CoCuSn2 (11-20) (P-3m1), 6.0 Å film
functional: DFT (r2SCAN)
vacuum work function: 4.45 eV

L10 AuAg (101) (P4/mmm), 9.6 Å film
functional: DFT (PBEsol)
remark: doubtful: it includes the strain energy of another functional's geometry
specific surface energy: 1.06 J/m²

HgInGaSe4 (C2)
functional: PET-OMat-S (machine-learned potential)
energy of mixing ΔE_mix (reference states: HgIn2Se4 and HgGa2Se4, both in space group I-4): -1.107 meV per atom

AsPN2F4 (Cm)
functional: PBE+D3(BJ)
cell parameter a: 5.417 angstrom
b-axis length: 8.713 angstrom
c-axis lattice parameter: 5.010 angstrom

MgZn5O6 (Cm)
functional: SevenNet-0 (machine-learned potential)
formation energy per atom: -1.67 eV/atom

HfZrO4 (P-4m2), La substituting for Hf, 1 in 4
functional: DFT (LDA)
remark: doubtful: it includes the strain energy of another functional's geometry
substitutional energy: 3.26 eV

M'-yttrium orthotantalate (P2/c)
functional: DFT (r2SCAN)
cell parameter a: 5.121 angstrom
b-axis length: 5.466 angstrom
c-axis lattice parameter: 5.310 angstrom
lattice angle β of the conventional cell: 96.44 °
measured: a = 5.109, c = 5.296 Å (powder, synchrotron X-ray diffraction, on the paper's own axes)

InGaP6O18 (P1)
functional: r2SCAN+D3(BJ)
remark: doubtful: it includes the strain energy of another functional's geometry
energy of mixing ΔE_mix (reference states: InP3O9 and GaP3O9, both in space group Cc): 0.521 meV per atom

Sr2LaIn (Fm-3m)
functional: r2SCAN+rVV10
remark: doubtful: it includes the strain energy of another functional's geometry
energy of mixing ΔE_mix (reference states: Sr3In and La3In, both in space group Fm-3m): 190.3 meV per atom

SnHfTi2O8 (P3m1)
functional: DFT (PBEsol)
remark: doubtful: the cell and its end members may not have kept one structure
energy of mixing ΔE_mix (reference states: SnHf3O8 and SnTi3O8, both in space group P3m1): -0.689 meV per atom

FeNiB2 (010) (Amm2), 4.3 Å film
functional: DFT (PBEsol)
specific surface energy: 3.40 J/m²

tetradymite-type Sb2SeTe2 (R-3m), neutral Se vacancy, 35-atom cell, from the pure elements
functional: PET-OMAD-S (machine-learned potential)
remark: doubtful: it includes the strain energy of another functional's geometry
formation enthalpy: 1.74 eV

EuRu4P12 (Im-3), neutral point defect Eu_i, 34-atom cell, from the pure elements
functional: DFT (LDA)
formation enthalpy: 2.73 eV

LiSi2N3 (110) (Cmc2_1), 4.6 Å film
functional: revTPSS
remark: doubtful: it includes the strain energy of another functional's geometry
specific surface energy: 1.74 J/m²

In5AlAs6 (P1), point defect Mg_In (site 2 of 5), 1 in 20
functional: DFT (r2SCAN)
remark: doubtful
substitutional energy: 0.08 eV

Ba2SrHf3O9 (Cmmm)
functional: LAK
remark: doubtful: it includes the strain energy of another functional's geometry
formation energy per atom: -3.76 eV/atom

ZrNi5 (F-43m), neutral point defect Zr_Ni (16-fold site), 24-atom cell
functional: DFT (LDA)
average displacement of first-nearest-neighbor atoms away from the defect site: 0.036 angstrom
largest host-atom relaxation distance: 0.151 angstrom

FeB-type TiSi (Pnma), (100) surface, 16.3 Å film
functional: DFT (LDA)
vacuum work function: 3.22 eV

Mg2CdZnO4 (P3m1), neutral point defect Va_Zn, 32-atom cell
functional: DFT (PBEsol)
calculated widest band gap in the vicinity of the Fermi level: 1.016 eV
calculated ε(lowest unoccupied) − ε(highest occupied): 0.000 eV

Si (R-3m), neutral Si interstitial, under +1% of biaxial strain in the (111) plane, 32-atom cell, from the pure elements
functional: EDIP (force field)
formation enthalpy: 3.85 eV

NiAs-type chromium monoantimonide (10-10), 13.5 Å film
functional: DFT (LDA)
specific surface energy: 1.39 J/m²

GeC3 (100) (Imm2), 5.7 Å film
functional: DFT (PBEsol)
specific surface energy: 0.74 J/m²

HgMg3S2Se2 (P3m1), point defect As_Se (next to 1 Hg and 3 Mg), 12.5% As
functional: DFT (r2SCAN)
remark: doubtful: the moment doesn't fit the electron count, so bands are partly filled on this k-mesh
total spin moment m_s of the cell: 0.778 μB
maximum site-projected spin moment: 0.240 μB

SnGeSTe (R3m)
functional: PET-OMAD-S (machine-learned potential)
elastic tensor component C44: 35.47 GPa
Voigt-Reuss-Hill Poisson ratio ν_VRH: 0.255
v_L (polycrystal): 3.527 km s⁻¹
polycrystalline transverse sound velocity: 2.022 km s⁻¹
θ_D from the mean sound velocity: 228.3 K

alpha-silver gallate (R-3m), point defect N_O, 1 in 14
functional: DFT (r2SCAN)
remark: doubtful: the moment doesn't fit the electron count, so bands are partly filled on this k-mesh
total spin moment m_s of the cell: 0.778 μB
maximum site-projected spin moment: 0.128 μB

Mg2SiSe6S (R3)
functional: hybrid DFT (HSE06)
calculated band gap E_g: 1.71 eV

ZrNi4Sn (F-43m)
functional: DFT (PBEsol)
electronic density of states near the Fermi level (within about 0.4 eV): 0.874 states/eV per atom

InBP2 (P3m1)
functional: DFT (PBE)
formation energy per atom: 0.16 eV/atom

GdAl2GaO6 (Cm)
functional: DFT (PBEsol)
cell volume per atom: 11.6 A^3/atom

B2NP (R3m), (11-20) surface, 4.3 Å film
functional: DFT (PBEsol)
vacuum work function: 5.53 eV

MnGa4 (R-3m)
functional: DFT (PBE)
electronic density of states near the Fermi level (within about 0.4 eV): 0.348 states/eV per atom
maximum site-projected spin moment: 1.260 μB
measured: MnGa4 (cubic PtHg4 type, Im-3m): ordered moment 0.8 μB (for Mn, 1.5 K, neutron powder diffraction)

Sn2GeZnO4 (Pm)
functional: rev-vdW-DF2
remark: doubtful: it includes the strain energy of another functional's geometry
energy of mixing ΔE_mix (reference states: Sn3ZnO4 and Ge3ZnO4, both in space group Pmm2): 5.220 meV per atom